Relaxed structures from a DFT study of Co on Y's site in Y3Al5O12 (Ia-3d)

They can include metastable forms and reference structures, such as a clean host or a free molecule. Learned potentials proposed many of the starting structures, and made any amorphous part.

A periodic cell (Al20CoO48Y11, charge +4, net moment 4 μB), relaxed in DD-RSH-CAM with forces of up to 0.11 eV/Å left:
80
Lattice="6.0052 6.0052 -6.0052 6.0052 6.0052 6.0052 6.0052 -6.0052 -6.0052" pbc="T T T"
O 11.775 0.609 -10.19
Al 10.542 -0.026 -9.059
Al 8.993 -2.988 -8.971
Al 9.012 2.955 -9.008
O 13.182 2.448 -8.566
O 9.395 1.171 -8.436
Al 11.937 3.04 -7.464
O 8.464 3.325 -7.192
O 7.76 -0.401 -6.604
O 11.467 1.735 -6.402
O 6.64 -4.275 -6.324
O 12.56 4.21 -6.33
Y 9.017 1.403 -6.084
Al 8.979 -1.528 -5.999
Al 9.25 4.308 -5.988
Y 14.914 4.53 -6.04
Al 11.992 6.006 -5.984
O 6.52 1.775 -5.704
O 10.231 -0.408 -5.456
O 13.752 6.411 -5.437
O 8.123 5.278 -4.951
O 8.4 -2.651 -4.776
O 14.481 2.628 -4.805
Al 5.521 2.796 -4.782
O 9.739 3.131 -4.801
Y 5.998 -2.962 -4.505
Y 12.112 2.892 -4.501
O 6.331 -0.605 -4.216
O 12.408 0.535 -4.231
O 11.584 5.455 -4.237
O 8.619 1.18 -3.58
O 15.392 4.776 -3.601
O 7.974 4.908 -3.619
O 9.132 7.211 -3.474
O 13.219 8.402 -3.354
O 4.856 2.44 -3.288
Y 10.517 -0.106 -3.053
Al 10.444 6.12 -3.105
Al 9.013 -2.973 -2.984
Y 4.487 -0.046 -2.959
Al 7.466 -0.025 -3.001
Al 9.276 2.741 -3.008
Y 13.487 5.976 -3.012
O 9.187 4.687 -2.929
O 4.771 -2.411 -2.637
O 10.92 2.31 -2.604
O 13.242 3.584 -2.632
Co 7.228 6.591 -2.615
O 8.618 -1.224 -2.417
O 2.653 1.216 -2.39
O 5.803 5.46 -1.887
O 6.352 0.603 -1.775
O 11.544 6.529 -1.818
Al 12.082 2.971 -1.469
Y 12.082 9.063 -1.547
Y 5.965 2.938 -1.419
O 8.429 2.724 -1.333
O 3.606 3.342 -1.183
O 9.632 8.685 -1.199
O 7.844 6.371 -0.723
O 4.176 -0.371 -0.588
O 10.14 0.394 -0.607
O 11.36 4.172 -0.394
Al 9.017 7.516 -0.054
Al 11.801 0.068 -0.013
Y 2.986 1.508 0.025
Al 8.937 1.54 -0.044
Al 5.999 5.975 0
Al 11.967 5.958 -0.04
Y 8.946 4.516 0.16
O 5.355 1.808 0.39
O 6.611 4.193 0.351
O 11.384 10.268 0.371
O 10.196 6.398 0.622
O 9.561 2.628 1.191
Al 6.015 2.998 1.513
O 8.622 4.774 2.431
O 4.803 3.587 2.641
Al 7.518 6.011 3.041
O 6.385 5.437 4.287

A periodic cell (Al20CoO48Y11, charge +2, net moment 4 μB), relaxed in DD-RSH-CAM:
80
Lattice="6.0052 6.0052 -6.0052 6.0052 6.0052 6.0052 6.0052 -6.0052 -6.0052" pbc="T T T"
O 11.897 0.6 -10.071
Al 10.544 0.006 -9.043
Al 9.021 2.986 -9.012
Al 14.979 3.02 -8.985
O 13.2 2.508 -8.579
O 9.402 1.191 -8.445
Al 11.965 3.067 -7.471
O 8.456 3.325 -7.237
O 7.785 -0.376 -6.607
O 11.433 1.797 -6.368
O 6.582 -4.23 -6.349
O 12.576 4.241 -6.329
Al 9.162 4.404 -6.079
Al 8.999 -1.511 -6.017
Al 11.988 0.01 -5.974
Y 8.99 1.466 -6.025
Y 14.996 4.499 -5.999
O 6.576 1.784 -5.668
O 7.769 5.524 -5.698
O 10.228 -0.38 -5.45
O 13.796 6.369 -5.398
O 8.429 -2.66 -4.794
O 14.429 2.623 -4.818
O 9.627 3.337 -4.799
Y 6.035 -2.957 -4.5
Al 6.029 3.007 -4.513
Y 12.019 2.999 -4.493
O 6.364 -0.6 -4.228
O 12.399 0.571 -4.233
O 11.603 5.462 -4.212
O 8.671 1.144 -3.627
O 15.416 4.803 -3.611
O 9.056 7.027 -3.503
O 4.81 2.42 -3.373
O 7.276 3.483 -3.381
O 13.227 8.428 -3.379
Y 4.511 0.027 -3.023
Al 7.502 -0.021 -3.01
Y 10.509 -0.042 -3.032
Al 8.976 2.878 -3.04
Al 3.026 3.007 -3.021
Y 13.506 6.004 -3.01
Al 10.467 6.079 -3.038
O 4.785 -2.382 -2.637
O 10.793 2.393 -2.637
O 13.226 3.586 -2.648
Co 7.2 6.495 -2.592
O 8.653 -1.206 -2.403
O 2.644 1.217 -2.4
O 9.53 4.666 -2.35
O 6.381 0.596 -1.799
O 5.758 5.532 -1.826
O 11.605 6.619 -1.816
Y 6.08 2.961 -1.536
Al 12.014 2.987 -1.504
Y 12.009 8.994 -1.509
O 8.428 2.622 -1.198
O 3.611 3.383 -1.225
O 9.615 8.656 -1.231
O 7.812 6.408 -0.76
O 4.223 -0.345 -0.6
O 10.22 0.363 -0.521
O 11.399 4.21 -0.392
Y 3.016 1.537 -0.054
Al 6.01 0.02 0.012
Al 11.942 0.003 -0.036
Al 8.997 1.497 0.023
Al 11.991 6.004 -0.023
Al 9.035 7.52 -0.039
Y 8.977 4.474 0.085
O 6.605 4.231 0.342
O 5.389 1.8 0.365
O 11.43 10.241 0.373
O 10.18 6.344 0.575
O 9.628 2.62 1.224
Al 6.01 3.007 1.485
O 8.645 4.797 2.402
O 4.77 3.533 2.621
Al 7.524 6.012 3.002
O 6.385 5.427 4.221

A periodic cell (Al20CoO48Y11, charge +2, net moment 6 μB), relaxed in DD-RSH-CAM with forces of up to 0.17 eV/Å left:
80
Lattice="6.0052 6.0052 -6.0052 6.0052 6.0052 6.0052 6.0052 -6.0052 -6.0052" pbc="T T T"
O 11.893 0.579 -10.09
Al 10.558 -0.014 -9.023
Al 9.025 2.979 -9.016
O 13.201 2.473 -8.572
O 9.405 1.185 -8.448
Al 11.953 3.061 -7.465
O 8.46 3.321 -7.241
O 7.785 -0.378 -6.603
O 6.58 -4.226 -6.352
O 11.428 1.794 -6.365
O 12.578 4.235 -6.336
Al 9.157 4.404 -6.08
Al 8.999 -1.51 -6.007
Al 11.976 -0.006 -5.991
Y 8.993 1.462 -6.023
Y 15 4.501 -5.994
O 6.58 1.787 -5.663
O 7.763 5.524 -5.7
O 10.22 -0.382 -5.426
O 13.792 6.371 -5.405
O 8.43 -2.668 -4.785
O 14.429 2.624 -4.815
O 9.625 3.34 -4.798
Y 6.015 -2.955 -4.516
Al 6.025 3.009 -4.51
Y 12.022 2.994 -4.494
O 6.368 -0.606 -4.229
O 12.393 0.569 -4.237
O 11.606 5.459 -4.22
O 8.668 1.148 -3.621
O 15.41 4.802 -3.611
O 9.064 7.022 -3.489
O 4.807 2.421 -3.371
O 7.275 3.495 -3.384
O 13.231 8.423 -3.377
Al 8.997 -2.97 -2.983
Y 4.517 0.03 -3.025
Al 7.498 -0.016 -3.008
Y 10.511 -0.031 -3.029
Al 8.972 2.88 -3.038
Al 3.023 3.012 -3.018
Y 13.512 6.004 -3.013
Al 10.484 6.072 -3.037
O 4.794 -2.389 -2.643
O 10.79 2.4 -2.639
O 13.222 3.585 -2.65
Co 7.249 6.545 -2.623
O 8.644 -1.213 -2.41
O 2.642 1.218 -2.407
O 9.529 4.676 -2.347
O 6.377 0.6 -1.802
O 5.74 5.501 -1.805
O 11.609 6.621 -1.813
Y 6.064 3.007 -1.534
Al 12.011 2.989 -1.505
Y 12.019 8.997 -1.503
O 8.422 2.63 -1.2
O 3.595 3.378 -1.217
O 9.61 8.654 -1.233
O 7.824 6.407 -0.763
O 4.219 -0.346 -0.603
O 10.214 0.365 -0.536
O 11.396 4.214 -0.394
Y 3.016 1.536 -0.07
Al 6.009 0.023 0.002
Al 11.932 0.008 -0.02
Al 8.993 1.5 0.015
Al 11.995 6.007 -0.021
Al 9.036 7.519 -0.032
Y 8.967 4.477 0.091
O 5.385 1.802 0.365
O 6.613 4.229 0.356
O 11.421 10.236 0.371
O 10.188 6.348 0.577
O 9.629 2.62 1.218
Al 6.016 3.002 1.487
O 8.652 4.797 2.406
O 4.779 3.534 2.627
Al 7.522 6.01 2.995
O 6.389 5.427 4.222

A periodic cell (Al20CoO48Y11, charge +1, net moment 5 μB), relaxed in DD-RSH-CAM with forces of up to 0.12 eV/Å left:
80
Lattice="6.0052 6.0052 -6.0052 6.0052 6.0052 6.0052 6.0052 -6.0052 -6.0052" pbc="T T T"
O 11.811 0.586 -10.239
Al 10.624 0.017 -9.059
Al 9.032 2.973 -9.03
O 13.209 2.364 -8.571
O 9.432 1.184 -8.454
Al 11.985 3.007 -7.475
O 8.468 3.31 -7.248
O 7.796 -0.368 -6.608
O 6.591 -4.218 -6.392
O 12.58 4.22 -6.351
O 11.408 1.801 -6.331
Al 9.147 4.409 -6.097
Al 9.004 -1.502 -6.01
Al 12.023 0.019 -5.976
Y 9 1.468 -5.997
Y 14.997 4.502 -6.002
O 6.572 1.775 -5.689
O 7.751 5.522 -5.719
O 10.242 -0.381 -5.457
O 13.786 6.362 -5.401
O 8.418 -2.656 -4.799
O 14.435 2.663 -4.781
O 9.605 3.375 -4.794
Y 6.025 -3.027 -4.508
Al 5.98 2.972 -4.532
Y 12.008 3.02 -4.48
O 6.381 -0.592 -4.223
O 12.375 0.58 -4.192
O 11.579 5.422 -4.206
O 8.689 1.166 -3.613
O 15.447 4.809 -3.582
O 9.137 7.12 -3.542
O 4.777 2.393 -3.376
O 7.209 3.411 -3.411
O 13.225 8.41 -3.378
Al 8.993 -2.996 -2.995
Y 4.518 0.005 -3.035
Al 7.512 -0.004 -3.014
Y 10.508 0.001 -3.007
Al 3.026 3.022 -3.006
Al 8.949 3.012 -3.016
Al 10.412 5.974 -2.996
Y 13.52 5.999 -3.009
O 4.814 -2.412 -2.643
O 10.776 2.476 -2.636
O 13.234 3.605 -2.636
Co 7.564 6.361 -2.527
O 8.639 -1.227 -2.416
O 2.644 1.215 -2.395
O 9.157 4.882 -2.379
O 5.887 5.569 -1.867
O 6.382 0.589 -1.797
O 11.596 6.571 -1.819
Y 6.071 2.983 -1.551
Al 12.008 3.019 -1.503
Y 12 8.981 -1.515
O 8.404 2.627 -1.203
O 3.618 3.383 -1.211
O 9.604 8.642 -1.219
O 4.217 -0.347 -0.607
O 10.193 0.366 -0.587
O 7.821 6.446 -0.564
O 11.408 4.211 -0.36
Y 3.013 1.543 -0.065
Al 6.001 0.009 0.006
Al 11.906 0.014 -0.003
Al 8.982 1.5 0.007
Y 9 4.496 -0.004
Al 11.999 5.994 -0.017
Al 9.059 7.544 0.038
O 6.596 4.223 0.344
O 11.385 10.207 0.347
O 5.391 1.791 0.362
O 10.216 6.361 0.603
O 9.613 2.627 1.2
Al 6.011 3.001 1.483
O 8.652 4.791 2.414
O 4.779 3.548 2.624
Al 7.525 6.003 3.012
O 6.392 5.413 4.238

A periodic cell (Al20CoO48Y11, net moment 4 μB), relaxed in DD-RSH-CAM with forces of up to 0.14 eV/Å left:
80
Lattice="6.0052 6.0052 -6.0052 6.0052 6.0052 6.0052 6.0052 -6.0052 -6.0052" pbc="T T T"
O 11.799 0.623 -10.207
Al 10.625 0.019 -9.048
Al 9.029 2.979 -9.017
Al 15.008 3.002 -8.998
O 13.216 2.348 -8.563
O 9.427 1.187 -8.444
Al 11.987 3.006 -7.479
O 8.447 3.323 -7.244
O 7.794 -0.377 -6.608
O 6.592 -4.194 -6.408
O 12.597 4.214 -6.357
O 11.401 1.8 -6.342
Al 9.022 4.488 -6.051
Al 9.001 -1.521 -6.017
Al 12.016 0.018 -5.993
Y 9.003 1.488 -6.011
Y 15.041 4.515 -5.988
Al 6.058 5.989 -5.994
O 6.571 1.768 -5.688
O 7.812 5.63 -5.627
O 10.235 -0.386 -5.472
O 13.805 6.36 -5.406
O 8.402 -2.651 -4.792
O 14.433 2.665 -4.787
O 9.577 3.374 -4.803
Y 6.024 -3.05 -4.51
Al 5.985 2.958 -4.525
Y 11.985 3.031 -4.495
O 6.369 -0.591 -4.221
O 12.369 0.591 -4.213
O 11.589 5.419 -4.201
O 8.685 1.163 -3.619
O 15.447 4.811 -3.581
O 9.215 7.188 -3.524
O 4.77 2.383 -3.378
O 7.196 3.372 -3.381
O 13.227 8.405 -3.379
Y 4.508 -0.003 -3.001
Al 7.511 -0.007 -3.019
Y 10.507 -0.022 -3.007
Al 3.016 3.006 -3.001
Al 8.939 3 -3.034
Al 10.42 5.998 -3.005
Y 13.522 6.003 -3.001
O 4.818 -2.42 -2.652
O 10.766 2.5 -2.646
O 13.225 3.613 -2.649
Co 7.579 6.317 -2.592
O 8.636 -1.23 -2.417
O 2.627 1.204 -2.418
O 9.116 4.931 -2.409
O 5.864 5.536 -1.854
O 6.39 0.589 -1.799
O 11.6 6.562 -1.815
Y 6.04 2.976 -1.538
Al 12.002 3.029 -1.513
Y 12.021 9.009 -1.515
O 8.428 2.637 -1.201
O 3.608 3.368 -1.221
O 9.617 8.656 -1.204
O 4.241 -0.376 -0.617
O 10.232 0.362 -0.573
O 7.81 6.447 -0.585
O 11.393 4.215 -0.367
Al 5.999 -0.002 -0.003
Y 2.965 1.467 -0.017
Al 9.015 1.496 0.002
Y 8.989 4.496 0.014
Al 11.996 5.993 -0.015
Al 9.047 7.543 0.029
O 6.603 4.219 0.347
O 5.412 1.781 0.363
O 11.427 10.205 0.362
O 10.206 6.359 0.595
O 9.609 2.632 1.208
Al 6.014 2.992 1.483
O 8.646 4.788 2.408
O 4.784 3.552 2.616
Al 7.504 5.994 3.004
O 6.335 5.384 4.17

A periodic cell (Al20CoO48Y11, charge -1, net moment 3 μB), relaxed in DD-RSH-CAM:
80
Lattice="6.0052 6.0052 -6.0052 6.0052 6.0052 6.0052 6.0052 -6.0052 -6.0052" pbc="T T T"
O 11.707 0.628 -10.225
Al 10.592 0.001 -9.026
Al 9.02 2.99 -9.019
O 13.227 2.445 -8.604
O 9.404 1.193 -8.441
Al 12.006 3.015 -7.495
O 8.437 3.331 -7.234
O 7.799 -0.369 -6.609
O 6.597 -4.202 -6.394
O 11.408 1.803 -6.364
O 12.599 4.217 -6.353
Al 9.006 -1.513 -6.018
Y 9.012 1.49 -6.01
Al 9.014 4.494 -6.038
Y 15.029 4.51 -5.998
Al 6.042 5.995 -5.982
O 6.582 1.778 -5.679
O 7.801 5.629 -5.586
O 10.227 -0.378 -5.446
O 13.808 6.361 -5.405
O 8.405 -2.635 -4.8
O 14.429 2.659 -4.792
O 9.598 3.37 -4.81
Y 6.021 -3.055 -4.496
Al 6.001 2.974 -4.518
Y 11.996 3.015 -4.503
O 6.371 -0.577 -4.218
O 12.362 0.597 -4.208
O 11.616 5.421 -4.207
O 8.677 1.178 -3.619
O 15.413 4.801 -3.585
O 9.305 7.212 -3.593
O 4.78 2.399 -3.376
O 7.212 3.431 -3.381
O 13.221 8.406 -3.371
Y 4.507 -0.001 -3.004
Al 7.515 -0.001 -3.012
Y 10.507 -0.008 -3.008
Al 3.011 3.003 -3
Al 8.97 3.029 -3.016
Al 10.433 5.996 -3.007
Y 13.517 6.005 -3.005
Al 8.995 8.991 -3.001
Co 7.529 6.239 -2.727
O 4.803 -2.415 -2.645
O 10.79 2.448 -2.644
O 13.219 3.606 -2.649
O 8.654 -1.209 -2.409
O 2.632 1.206 -2.429
O 9.287 4.819 -2.38
O 6.381 0.578 -1.798
O 5.728 5.428 -1.808
O 11.62 6.572 -1.811
Y 6.032 3.035 -1.532
Al 12.008 3.016 -1.507
Y 12.009 9.005 -1.513
O 8.42 2.623 -1.203
O 3.59 3.355 -1.213
O 9.613 8.647 -1.202
O 4.233 -0.372 -0.606
O 10.225 0.362 -0.58
O 7.794 6.409 -0.546
O 11.422 4.209 -0.357
Al 6.002 0.005 -0.003
Y 2.979 1.47 0.032
Al 9.012 1.497 0.006
Y 8.994 4.511 -0.04
Al 6.019 6.011 -0.015
Al 12.002 5.995 -0.011
Al 9.018 7.52 0.015
O 5.425 1.79 0.351
O 6.607 4.212 0.367
O 11.417 10.204 0.361
O 10.216 6.366 0.588
O 9.594 2.645 1.204
Al 6.01 2.992 1.49
O 8.645 4.792 2.42
O 4.79 3.568 2.625
Al 7.5 5.998 3.001
O 6.339 5.39 4.179

A periodic cell (Al20CoO48Y11, charge -2, net moment 2 μB), relaxed in DD-RSH-CAM with forces of up to 0.13 eV/Å left:
80
Lattice="6.0052 6.0052 -6.0052 6.0052 6.0052 6.0052 6.0052 -6.0052 -6.0052" pbc="T T T"
O 11.563 0.651 -10.312
Al 10.597 -0.001 -9.023
O 13.222 2.543 -8.629
O 9.393 1.198 -8.439
Al 12.004 3.031 -7.503
O 8.427 3.331 -7.232
O 7.805 -0.369 -6.612
O 6.603 -4.204 -6.405
O 11.408 1.81 -6.374
O 12.597 4.218 -6.346
Al 9.01 -1.514 -6.023
Y 9.017 1.49 -6.013
Al 9.003 4.495 -6.038
Y 15.029 4.511 -6.004
Al 6.029 6 -5.983
O 6.583 1.777 -5.691
O 7.79 5.631 -5.602
O 10.214 -0.374 -5.426
O 13.815 6.361 -5.404
O 8.409 -2.629 -4.808
O 14.431 2.67 -4.788
O 9.604 3.367 -4.82
Y 6.011 -3.089 -4.492
Al 6.003 2.962 -4.521
Y 11.995 3.008 -4.503
O 6.373 -0.562 -4.22
O 12.347 0.606 -4.196
O 11.628 5.425 -4.215
O 8.683 1.169 -3.625
O 15.401 4.796 -3.577
O 9.405 7.26 -3.625
O 4.776 2.4 -3.38
O 7.222 3.375 -3.389
O 13.213 8.402 -3.371
Y 4.506 -0.002 -3.006
Al 7.519 -0.004 -3.014
Y 10.508 -0.006 -3.004
Al 3.01 3.003 -2.997
Al 8.981 3.02 -3.016
Al 10.44 5.994 -3.008
Y 13.519 6 -3.009
Al 8.994 8.991 -3.01
O 4.782 -2.412 -2.642
O 10.805 2.413 -2.647
O 13.213 3.607 -2.649
Co 7.662 6.277 -2.618
O 8.663 -1.204 -2.407
O 2.629 1.205 -2.44
O 9.399 4.738 -2.377
O 6.381 0.559 -1.799
O 5.633 5.39 -1.757
O 11.632 6.566 -1.809
Al 12.005 3.015 -1.507
Y 6.036 3.078 -1.542
Y 12.002 9.007 -1.517
O 8.415 2.612 -1.205
O 3.574 3.338 -1.211
O 9.606 8.645 -1.197
O 4.23 -0.375 -0.602
O 10.207 0.359 -0.625
O 7.783 6.405 -0.436
O 11.436 4.202 -0.344
Y 8.99 4.522 -0.075
Al 6.003 0.007 -0.005
Al 9.018 1.498 0.005
Al 6.008 6.002 -0.02
Al 12.006 5.991 -0.011
Al 9.019 7.521 0.029
Y 2.98 1.467 0.057
O 5.438 1.794 0.332
O 6.604 4.207 0.379
O 11.411 10.196 0.363
O 10.228 6.37 0.587
O 9.569 2.667 1.196
Al 6.002 2.987 1.488
O 8.637 4.793 2.43
O 4.799 3.59 2.626
Al 9.01 2.995 2.988
Al 7.493 6 3
O 6.338 5.384 4.18

A periodic cell (Al20CoO48Y11, charge -3, net moment 1 μB), relaxed in DD-RSH-CAM:
80
Lattice="6.0052 6.0052 -6.0052 6.0052 6.0052 6.0052 6.0052 -6.0052 -6.0052" pbc="T T T"
O 11.515 0.586 -10.314
Al 9 -3.004 -8.996
Al 10.571 -0.022 -8.996
O 13.281 2.586 -8.561
O 9.39 1.202 -8.436
Al 12.015 3.044 -7.495
O 8.438 3.331 -7.237
O 7.825 -0.341 -6.614
O 6.551 -4.23 -6.487
O 11.419 1.819 -6.376
O 12.583 4.239 -6.33
Al 9.046 -1.472 -6.029
Al 6.016 -0.009 -6.001
Y 9.025 1.508 -6.007
Al 9.005 4.496 -6.042
Y 15.022 4.515 -6.002
O 6.598 1.795 -5.676
O 7.739 5.562 -5.585
O 10.232 -0.333 -5.406
O 13.811 6.366 -5.399
O 8.465 -2.518 -4.774
O 14.423 2.675 -4.794
O 9.601 3.377 -4.817
Y 6.119 -3.111 -4.503
Al 6.003 2.981 -4.513
Y 11.995 3.009 -4.507
O 6.387 -0.536 -4.212
O 12.346 0.621 -4.19
O 11.63 5.438 -4.201
O 8.674 1.191 -3.62
O 15.374 4.792 -3.573
Co 7.508 6.645 -3.639
O 9.505 7.315 -3.585
O 4.772 2.416 -3.378
O 7.215 3.403 -3.373
O 13.214 8.405 -3.359
Al 3.028 -3.008 -3.025
Al 9.023 -2.984 -2.993
Y 4.507 -0.004 -2.994
Al 7.523 0.013 -3
Y 10.509 0.015 -3.014
Al 8.979 3.046 -3.004
Al 10.449 5.998 -2.977
Y 13.514 6.012 -3.007
O 10.789 2.407 -2.667
O 13.195 3.614 -2.658
O 4.799 -2.412 -2.636
O 2.624 1.212 -2.463
O 8.675 -1.169 -2.373
O 9.465 4.719 -2.345
O 6.374 0.562 -1.79
O 11.652 6.579 -1.787
O 5.55 5.352 -1.713
Al 11.975 3.03 -1.527
Y 6.008 3.085 -1.524
Y 12.002 9.009 -1.508
O 8.408 2.617 -1.204
O 3.549 3.353 -1.21
O 9.632 8.656 -1.179
O 4.21 -0.363 -0.587
O 10.193 0.364 -0.622
O 7.8 6.379 -0.397
O 11.466 4.216 -0.346
Y 9.008 4.53 -0.08
Al 5.982 0.027 0.009
Al 11.997 -0.005 -0.015
Al 9.007 1.508 0.01
Al 6.036 6.01 -0.04
Al 9.013 7.518 0.024
Y 2.892 1.504 0.114
O 5.457 1.809 0.343
O 6.607 4.211 0.389
O 11.388 10.191 0.356
O 10.244 6.384 0.59
O 9.557 2.664 1.198
Al 6.008 2.997 1.499
O 8.642 4.797 2.444
O 4.822 3.629 2.643
Al 7.491 6.007 2.993
O 6.339 5.38 4.175

A periodic cell (Al20CoO48Y11, charge -4), relaxed in DD-RSH-CAM with forces of up to 0.12 eV/Å left:
80
Lattice="6.0052 6.0052 -6.0052 6.0052 6.0052 6.0052 6.0052 -6.0052 -6.0052" pbc="T T T"
O 11.441 0.768 -10.443
Al 10.666 -0.1 -9.121
O 13.227 2.634 -8.646
O 9.385 1.199 -8.514
O 11.61 -0.16 -7.67
Al 12.018 3.034 -7.494
O 8.451 3.328 -7.211
O 7.837 -0.316 -6.594
O 6.649 -4.186 -6.421
O 12.623 4.255 -6.351
O 11.412 1.92 -6.274
Al 6.021 -5.975 -6.018
Al 9.044 -1.482 -6.026
Al 6.01 0.042 -5.991
Al 12.058 0.08 -5.987
Y 9.057 1.517 -5.988
Al 9.028 4.504 -6.025
Y 15.03 4.527 -6.027
O 6.517 1.855 -5.643
O 7.797 5.638 -5.637
O 10.234 -0.355 -5.389
O 13.836 6.4 -5.411
O 8.431 -2.6 -4.821
O 14.446 2.68 -4.786
O 9.714 3.405 -4.825
Y 6.014 -3.078 -4.488
Y 12.034 3.067 -4.485
Al 5.939 3.21 -4.417
O 6.397 -0.538 -4.214
O 12.364 0.628 -4.173
O 11.656 5.446 -4.204
O 9.48 7.308 -3.671
O 8.751 1.141 -3.638
O 7.456 3.298 -3.557
O 15.325 4.795 -3.633
O 4.761 2.281 -3.406
O 13.209 8.428 -3.362
Y 4.513 0.01 -3.032
Al 7.552 0.005 -3.019
Y 10.536 -0.04 -3.014
Al 3.038 3.012 -3.001
Al 9.11 3.006 -3.005
Al 10.44 6.029 -3.006
Y 13.552 6.036 -2.999
Al 8.988 8.967 -3.005
Co 6.779 4.856 -2.741
O 4.786 -2.411 -2.633
O 10.861 2.422 -2.636
O 13.248 3.633 -2.624
O 8.681 -1.195 -2.401
O 2.637 1.225 -2.426
O 9.495 4.725 -2.354
O 6.41 0.555 -1.799
O 11.644 6.598 -1.798
Y 6.066 2.926 -1.558
Al 12.048 3.044 -1.494
Y 12.007 8.994 -1.48
O 8.465 2.582 -1.238
O 3.607 3.374 -1.218
O 9.604 8.63 -1.198
O 10.206 0.386 -0.688
O 4.25 -0.361 -0.595
O 11.495 4.226 -0.337
O 7.813 6.417 -0.335
Y 8.931 4.539 -0.138
Al 6.023 0.02 0.01
Al 9.059 1.517 0.007
Y 2.994 1.482 0.078
Al 9.046 7.524 0.051
O 11.342 10.251 0.255
O 5.437 1.779 0.379
O 6.583 4.211 0.377
O 10.24 6.343 0.582
O 9.546 2.731 1.174
Al 5.999 3.007 1.497
O 8.645 4.808 2.469
O 4.805 3.614 2.641
Al 9.021 2.989 2.981
Al 7.512 6.023 3.012
O 6.362 5.409 4.179

A periodic cell (Al20CoO48Y11, charge -4, net moment 2 μB), relaxed in DD-RSH-CAM with forces of up to 0.12 eV/Å left:
80
Lattice="6.0052 6.0052 -6.0052 6.0052 6.0052 6.0052 6.0052 -6.0052 -6.0052" pbc="T T T"
O 11.455 0.794 -10.426
Al 10.756 -0.205 -9.139
Al 9.039 2.985 -9.021
O 13.217 2.593 -8.65
O 9.425 1.174 -8.475
Al 12.015 3.03 -7.501
O 8.453 3.335 -7.223
O 7.818 -0.317 -6.592
O 6.648 -4.181 -6.424
O 12.606 4.248 -6.36
O 11.414 1.877 -6.31
Al 9.022 -1.476 -6.014
Al 5.998 0.052 -5.994
Al 12.044 0.059 -5.955
Y 9.057 1.507 -6.02
Al 9.029 4.502 -6.035
Y 15.024 4.522 -6.032
O 6.534 1.871 -5.643
O 7.788 5.617 -5.579
O 10.224 -0.366 -5.375
O 13.835 6.395 -5.414
O 8.419 -2.601 -4.816
O 14.417 2.673 -4.795
O 9.661 3.377 -4.827
Y 5.997 -3.057 -4.489
Y 12.025 3.061 -4.499
Al 5.934 3.27 -4.396
O 6.393 -0.528 -4.22
O 12.358 0.638 -4.164
O 11.658 5.454 -4.219
O 15.327 4.788 -3.654
O 9.463 7.306 -3.68
O 8.777 1.12 -3.635
O 4.739 2.333 -3.404
O 7.39 3.176 -3.415
O 13.218 8.404 -3.356
Y 10.536 -0.069 -3.003
Y 4.519 0.047 -3.032
Al 7.545 0.021 -3.016
Al 9.094 2.934 -2.996
Al 3.022 3.018 -3.013
Al 10.449 6.036 -3.034
Y 13.582 6.04 -3.002
Al 8.976 8.966 -3.005
Co 7.249 5.128 -2.81
O 4.79 -2.4 -2.629
O 10.856 2.447 -2.645
O 13.237 3.633 -2.639
O 9.376 4.775 -2.461
O 8.662 -1.205 -2.402
O 2.63 1.235 -2.426
O 6.404 0.564 -1.799
O 11.629 6.588 -1.807
O 5.598 5.579 -1.602
Al 12.045 3.047 -1.501
Y 6.044 3.118 -1.546
Y 12.008 8.981 -1.473
O 8.515 2.573 -1.219
O 3.57 3.386 -1.215
O 9.584 8.62 -1.209
O 10.213 0.384 -0.679
O 4.236 -0.351 -0.594
O 11.471 4.23 -0.357
O 7.784 6.435 -0.367
Y 8.893 4.529 -0.133
Al 6.026 0.039 -0.013
Al 12.014 0.029 -0.008
Al 9.071 1.51 0.029
Al 9.029 7.524 0.043
Y 2.991 1.491 0.061
O 11.32 10.247 0.214
O 5.442 1.807 0.342
O 6.594 4.224 0.453
O 10.227 6.357 0.578
O 9.546 2.724 1.197
Al 6 2.985 1.514
O 8.652 4.817 2.468
O 4.802 3.603 2.65
Al 7.516 6.023 3.011
O 6.38 5.413 4.187
